First-principles data

formula; space group; system; theory; calculated smallest direct gap [eV]; expt.
CaMgCl4; C2/m; +1% uniaxial strain along [010]; PBE+D3(BJ); 5.031; -
Ir2Cl3Br3; Pm; -; HSE03; 2.275; -
ferruccite (NaBF4); Cmcm; -; DFT-r2SCAN; 9.219; -
ordered SnS1.5Se0.5; Pmc21; -; HSE06@PBE; 1.535; -
β-Si3N4; -; -; PBE+D4; 4.413; Si3N4 (c (cubic), Fd-3m): band gap = 4.8 eV
MoO3-II; P21/m; -; GW (G0W0 from PBEsol); 4.079; MoO3 (orthorhombic alpha-MoO3, Pnma): smallest direct gap = 3.2 eV (nanostructure, diffuse reflectance spectroscopy)
K2SeBr6; Fm-3m; -2% [110] uniaxial strain; PBEsol+D3(BJ); 1.524; -
monoclinic AlGaO3; -; (010) plane strained biaxially by +3.6%; DFT-PBEsol; 2.819; AlGaO3 (alloy, R-3c): band gap = 6.45 eV (film, XPS energy-loss onset)
BaSrTiSnO6; F-43m; -4.5% biaxial strain in the (001) plane; DFT-PBEsol; 3.362; -
SnCdGe2O7; C2; +2% [100] uniaxial strain, lateral dimensions fixed; DFT (LDA); 1.724; -
ScGe2SbTe5; P3m1; -; vdW-DF2; 0.364; -
ordered In0.5Al0.5As0.5Sb0.5; P3m1; -; HSEsol; 0.650; -